Simulation summary

With PBEsol, we obtain for scandium(III) oxide (space group Pbcn) a V/N of 11.1 Å3/atom. In experiments on Sc2O3 (Ia-3), the volume is 11.96 Å³/atom (diffraction).
Calculations on KCaF3 (space group Pm-3m) with RPBE yield a V/N of 18.8 Å3/atom.